First-principles data

AgPN2 in I-42d, at 12 GPa / HSE06 / theoretical direct band gap: 4.464 eV
Al2Si2O7 in C2/m / r2SCAN / ω_max(Γ) of the simulation cell: 1276 cm⁻¹
lithium aluminum diselenide in I-42d / TASK / theoretical direct band gap: 4.673 eV [observed: LiAlSe2 (Pna21): band gap 3.6 eV (powder, optical band gap)]
Sr2Au2AsPO8 in Amm2 / PBEsol / electron effective mass: 0.45 m_e